First-principles data

According to rVV10, ZrWN2 (P-6) has an electronic density of states near the Fermi level (within about 0.4 eV) of 0.161 states/eV per atom.
According to DFT (PBEsol), Fe2PtNi (P4mm) (+3% uniaxial strain along [001]) has a ⟨ε⊥⟩ of -0.920 %.
At the r2SCAN meta-GGA level, PbZrO3 (lead zirconium oxide) (Amm2) (pressure: 1.5 GPa) shows a calculated bandgap energy of 3.07 eV.
At the DFT (PBEsol) level, LuNi2B2C (lutetium nickel borocarbide) (I4/mmm) shows an electronic density of states near the Fermi level (within about 0.2 eV) of 0.475 states/eV per atom, an isotropically averaged Drude plasma energy of 4.683 eV, a ħω_p,ab of 4.787 eV, an intraband plasma energy for polarisation parallel to the c axis of 4.465 eV, a product of resistivity and electron mean free path, averaged over directions of 9.690 10⁻¹⁶ Ω m² and a basal-plane ρλ of 9.424 10⁻¹⁶ Ω m². When LuNi2B2C (I4/mmm) is measured, the plasma energy is 4 eV (single crystal), the plasma energy is 3.3 eV (in the basal plane, at room temperature, by infrared reflectance, on a single crystal) and the plasma energy is 4 eV (quoted from Bommeli et al. 1997).
According to r2SCAN meta-GGA, ordered Ge0.75Si0.25 (P63mc) has an atomic volume of 22.0 Å³ per atom.
According to r2SCAN meta-GGA, Sr2TiRuO6 (P4/mmm) (pressure: 3 GPa) has an electronic density of states near the Fermi level (within about 0.2 eV) of 0.132 states/eV per atom, a spin polarisation in the vicinity of the Fermi level of -85.44 % and a largest on-site spin moment of 1.419 μB.
According to MACE-MPA-0 (machine-learned potential), antifluorite Mg2Ge (Fm-3m) (remark: without LO-TO splitting) has a maximum zone-center phonon frequency (no LO-TO splitting) of 231 1/cm.
According to SevenNet-l3i5 (machine-learned potential), HfTiVN3 (P3m1) ((11-20)-plane biaxial strain: +1.6%) has an atomic volume of 10.1 Å³ per atom.
At the TASK level, GaAlO3 (R3m) (biaxially strained by +1.6% in the (11-20) plane, cell otherwise fixed) shows a calculated minimum direct band gap of 4.469 eV. Experimentally, GaAlO3 (alloy, R-3c) has a band gap of 6.45 eV (film, XPS energy-loss onset).
At the DFT (PBE) level, L12 MnNi3 ((111)-plane biaxial strain: +0.5%) shows a calculated bandgap energy of 0.00 eV. Experimentally, unstrained MnNi3 (ordered fcc, Pm-3m) has a band gap of 0 eV (metallic, no gap).
According to DFT (PBE), MgFeCr4O8 (Imm2) has an atomic volume of 10.6 Å³ per atom.
At the DFT (PBEsol) level, Hg2ZnS2Se (Imm2) shows a formation energy per atom of -0.36 eV/atom.
At the PBE+U level, BaPbZr2O6 (P4/mmm) (remark: doubtful) shows a hole eff. mass (directional harmonic avg.) of 1.572 m₀.
According to PW91, CO2 (carbon dioxide) (P3121) (remark: doubtful: it includes the strain energy of another functional's geometry) has a structural energy difference relative to the P41212 form of 93.13 meV/atom.
At the rSCAN level, Ca2ScNbO6 (P4/mmm) shows an atomic volume of 13.0 Å³ per atom.
According to DFT-LDA, GeSi2O6 (C222) (+0.5% uniaxial strain along [001]) has a calculated minimum direct band gap of 4.626 eV.